DFT results

1. monoclinic Cr$_{2}$F$_{14}$Na$_{4}$NiPd (space group C2/m): LDA+U (remark: doubtful: a missing or small moment may come from starting with too little spin, or none) magnetic moment per atom 0.27 μ_B/atom
2. tetragonal Cr$_{3}$Ti$_{2}$W (space group P4/mmm): DFT-PBEsol magnetic moment per atom 0.12 μ_B/atom
3. cubic CrCs$_{2}$F$_{6}$ (space group Fm$\bar{3}$m): PBEsol+SOC magnetic moment per atom 0.22 μ_B/atom
4. CoPt2Cu (space group R3m), (11-20) surface, 8.0 Å film: DFT-PBEsol magnetic moment per atom 0.61 μ_B/atom
5. (100)-oriented tetragonal ClOPu surface (space group P4/nmm), slab thickness = 9.8 Å: PBEsol+U+SOC (remark: doubtful: differences from other cells or methods may come from unequal k-meshes, smearings or other settings) magnetic moment per atom 1.54 μ_B/atom
6. trigonal Ni$_{2}$Rh$_{7}$ (space group P$\bar{3}$1m): r2SCAN+rVV10 magnetic moment per atom 0.47 μ_B/atom
7. cubic Cl$_{6}$Cs$_{2}$FeLi (space group Fm$\bar{3}$m): DFT-PBEsol (remark: not the ground state) magnetic moment per atom 0.50 μ_B/atom
8. MnHgSe2 (space group R-3m), (11-20) surface, 8.4 Å film: DFT-PBEsol magnetic moment per atom 0.52 μ_B/atom
9. AlCCrTa, (10-10) film, slab thickness of about 8 Å, indexed in the ordered cell, Al atoms nearest the surface replaced with Zr: DFT-PBEsol (remark: doubtful) magnetic moment per atom 0.15 μ_B/atom
10. rhombohedral BiF$_{6}$Mo (space group R$\bar{3}$): HISS magnetic moment per atom 0.38 μ_B/atom
11. Mn4Co3Ni (space group I4/mmm), (100) surface, 8.0 Å film: r2SCAN+rVV10 magnetic moment per atom 2.53 μ_B/atom
12. Rh7Ni (space group Immm): DFT-PBEsol magnetic moment per atom 0.25 μ_B/atom
13. tetragonal AsTeU (space group P4/nmm): HSE12s magnetic moment per atom 0.71 μ_B/atom; vs expt.: AsTeU (I4/mmm): saturation moment per atom 0.43 μB (magnetization)
14. CrAlF6 (space group R-3), (11-20) surface, 5.0 Å film: DFT (LDA) magnetic moment per atom 0.38 μ_B/atom
15. (010)-oriented monoclinic CrF$_{4}$Na$_{2}$ surface (space group P2$_{1}$/c), slab thickness = 18.7 Å: SCAN+rVV10 magnetic moment per atom 0.57 μ_B/atom
16. monoclinic HO$_{2}$Tb (space group P2$_{1}$/m): DFT-r2SCAN magnetic moment per atom 1.50 μ_B/atom